Crystal; Symmetry; System; Functional; Remark; Result; expt.
rhombohedral Ga2AgNaO4; R-3m; superlattice with a 2 + 2 repeat; HSE06; -; "onset of strong absorption (10 per μm) 4.222 eV; reflectance at 589 nm 13.49 %; refractive index at 589 nm 2.161; extinction coefficient at 589 nm 0.000; refractive index at 193 nm 1.873; extinction coefficient at 193 nm 1.369"; -
monoclinic WMgS4; P2/c; -; rSCAN; doubtful: the gap is so narrow that the bands may be crossed or inverted; calculated smallest direct gap 0.096 eV; -
tetragonal GaIn2Hf; I-4m2; in the unit cell of HfIn2Al; HISS; -; calculated band gap 0.00 eV; -
cubic AgIrSc2; Fm-3m; -; r²SCAN; -; volume 18.0 Å³ per atom; -
orthorhombic ordered Ga0.5Al0.5BP2; Amm2; (001) in-plane biaxial strain of -3%; GGA-PBEsol; -; lowest optical phonon at the zone centre (negative if imaginary) 91.58 cm⁻¹; -
MgHf2In; Fm-3m; -; LDA; -; lowest optical phonon at the zone centre (negative if imaginary) 102.3 cm⁻¹; -
tetragonal CdIn2F4; I4/mmm; -; HSE06; -; calculated smallest direct gap 2.172 eV; -
tetragonal Ru2MoNb3; P4/mmm; -; PET-OMat-S (machine-learned potential); without LO-TO splitting; highest zone-center phonon 238 cm⁻¹; -
SrSbAs; Cmcm; on the lattice of SrBiAs; r²SCAN; -; calculated band gap 0.00 eV; -
monoclinic CaN2Cl2; C2/m; -; MACE-MPA-0+D3(BJ) (machine-learned potential); -; "shear modulus (Hill average) 5.07 GPa; Young's modulus (Hill average) 13.08 GPa; Poisson's ratio (Hill average) 0.291"; -
Pb5S2Se3; R3m; -; LDA; -; electron effective mass 0.35 electron masses; -
orthorhombic ZnCa2O3; Immm; in the unit cell of Sr2ZnO3; SevenNet-l3i5 (machine-learned potential); -; lowest optical phonon at the zone centre (negative if imaginary) -148.1 cm⁻¹; -
cubic ZnW2O4; Fd-3m; -; vdW-DF3-opt2; -; density of states within about 0.4 eV of the Fermi level 0.397 states/eV per atom; -
trigonal HgTe (mercuric telluride); P3_221; (11-20) in-plane biaxial strain of -1%; HSE06; without LO-TO splitting; highest zone-center phonon 181 cm⁻¹; HgTe (zinc blende, F-43m): highest zone-centre phonon = 116 cm⁻¹ (film, 1.5 K, resonant Raman scattering)
tetragonal Au3Lu2Ca; P4/mmm; -; PET-MAD-S 1.6 (machine-learned potential); -; "shear modulus (Hill average) 29.73 GPa; Young's modulus (Hill average) 78.28 GPa; elastic constant C11 105.8 GPa; elastic constant C12 54.39 GPa; elastic constant C13 51.79 GPa; elastic constant C33 112.8 GPa"; -
orthorhombic Sr2BaO3; Immm; -; r²SCAN; without LO-TO splitting; highest zone-center phonon 352 cm⁻¹; -